According to r2SCAN+rVV10, Cs4AuI3 (Pm-3m) has a heat of formation of -1.4 eV atom⁻¹.

According to r2SCAN+U+rVV10, VF₃ (vanadium trifluoride) (Fd3̄m) has a FM stabilisation energy against the most favourable competing order of 7.8 meV per magnetic atom.

At the r2SCAN+U level, Sr₂CoGaO₅ (Pbam) shows a volumetric mass density of 5.65 g/cm^3.

According to r²SCAN, HfVSi (P4/nmm) has a volumetric mass density of 9.00 g/cm^3, a ΔE vs. competing phases of -89 meV atom⁻¹, an atomisation energy per atom of 6.02 eV atom⁻¹ and a DOS at E_F of 0.39 per eV per atom.

At the PBE level, K₂SiH₇ (R3̄m) shows a calculated electronic band gap of 2.5 eV.

According to r2SCAN+rVV10, LiTl₃Cl₄ (I4̄3m) has a net magnetic moment μ of 0.0 μ_B/atom.

According to HSEsol, CsCu2I3 (Cmcm) has a heat of formation of -0.8 eV atom⁻¹.

At the a learned potential, harmonic, on a structure that the potential relaxed and DFT didn't level, Sr₄Ni₂V₂O₁₁ (R3̄m) shows a lowest Γ-point optical phonon frequency from a machine-learned potential (negative if imaginary) of -151 cm-1, a MLIP highest zone-center phonon frequency without the non-analytical correction of 929 cm-1, a MLIP-predicted frequency of the softest cell-doubling mode (negative for an unstable mode) of -151 cm-1, a frequency of the most unstable phonon mode with a machine-learned interatomic potential (negative, or 0 if all modes are stable) of -151 cm-1 and a maximum phonon frequency (machine-learning potential) of 971 cm-1.

According to HSE06, SrGe₃As₂O₁₂ (P3̄) has a heat of formation of -1.7 eV atom⁻¹.

At the r2SCAN+rVV10 level, HgGeF₆ (R3̄) shows a bulk modulus B_0 of 39 GPa.

At the HSE06 level, TaBO₄ (tantalum orthoborate) (I4₁/a) shows a calculated minimum direct band gap of 4.90 eV.

At the r2SCAN+U level, LiFe2VO6 (R3) shows a V/N of 10 Å³/atom.

At the r²SCAN level, CsFeGeO₄ (Cc) shows a V/N of 18 Å³/atom.

At the r²SCAN level, double perovskite Sr₂CrWO₆ shows a V/N of 12 Å³/atom.

At the r²SCAN level, U₂Al₃C₄ (P6₃/mmc) shows a heat of formation of -0.3 eV atom⁻¹.

According to r2SCAN+D4, Mo₃B₂Se₉ (P6̄2m) has a heat of formation of -0.5 eV atom⁻¹.

According to r²SCAN, RbAsS2 (R-3m) has a heat of formation of -0.6 eV atom⁻¹.

According to r2SCAN+rVV10, CsAgBr₂ (Cmcm) has a net magnetic moment μ of 0.0 μ_B/atom.

At the r²SCAN level, PtGa (Pm3̄m) shows a net magnetic moment μ of 0.0 μ_B/atom.

At the r²SCAN level, K₂PtP₂ (Cmcm) shows a ΔE vs. competing phases of 20 meV atom⁻¹.

At the r2SCAN+rVV10 level, CuCl (copper monochloride) (P4₂/m) shows a volumetric mass density of 4.28 g/cm^3 and an atomisation energy per atom of 3.26 eV atom⁻¹. In experiments on CuCl (F-43m), the cohesive energy is 143 kcal/mol. In experiments on CuCl (nantokite, F-43m), the density is 4.138 g/cm³ (calculated from X-ray cell).

According to r²SCAN, LiBeBN₂ (Cmme) has a volumetric mass density of 1.84 g/cm^3, a ΔE vs. competing phases of 81 meV atom⁻¹ and an atomisation energy per atom of 5.31 eV atom⁻¹.

According to a Pourbaix diagram (r2SCAN+U, with tabulated energies of ions and oxides), Ni₄Ta₂O₉ (Pbcn) has a max. dissolved or volatilized atom fraction (O and H not counted, pH 14, E = 0.6 to 1.5 V) of 50 %, a volume ratio of oxygen-containing solid products to the parent phase at its least stable potential between 0.6 and 1.5 V at pH 14 of 0.8 and a largest thermodynamic driving force for aqueous decomposition at pH 14 over the 0.6 to 1.5 V potential window of 0.10 eV atom⁻¹.

According to r²SCAN, Li₈Fe₃N₆ (Ibam) has a max. atomic moment of 3.03 μ_B, a μ_0M_s of 0.07 T, an absolute spin polarisation at the Fermi level of 3 % and a FM stabilisation energy against the most favourable competing order of -484.3 meV per magnetic atom.

According to r2SCAN+U, CrO₂ (chromium(IV) oxide) (I4₁/amd) has a heat of formation of -2.0 eV atom⁻¹. In experiments on CrO2 (P42/mnm), the formation enthalpy is -588.66 kJ/mol (298 K).

At the r²SCAN level, FeTiSiO₅ (Cc) shows a volumetric mass density of 3.86 g/cm^3, a ΔE vs. competing phases of 27 meV atom⁻¹ and an atomisation energy per atom of 6.24 eV atom⁻¹.

According to r²SCAN, YCu2As2 (Pnma) has a V/N of 18 Å³/atom.

According to r2SCAN+rVV10, MnPO₄ (manganese(III) orthophosphate) (C222₁) has a volumetric mass density of 3.30 g/cm^3 and an atomisation energy per atom of 5.30 eV atom⁻¹. Measurements on MnPO4 (purpurite, Pnma) find a density of 3.4 g/cm³.

According to an optimally tuned hybrid (PBE-based, with a spin-orbit correction), BaBiO₂Cl (Cmcm) has an offset of the lowest direct gap above the band gap, calculated with the optimally tuned hybrid of 0.02 eV.

At the HSE06 level, CsLaSe2 (R-3m) shows a net magnetic moment μ of 0.0 μ_B/atom.

According to r2SCAN+U+rVV10, MoHCl₂ (Cmcm) has a max. atomic moment of 1.35 μ_B, a μ_0M_s of 0.00 T and a FM stabilisation energy against the most favourable competing order of -182.1 meV per magnetic atom.

At the r²SCAN level, MnRuAl₂ (Fm3̄m) shows a heat of formation of -0.5 eV atom⁻¹.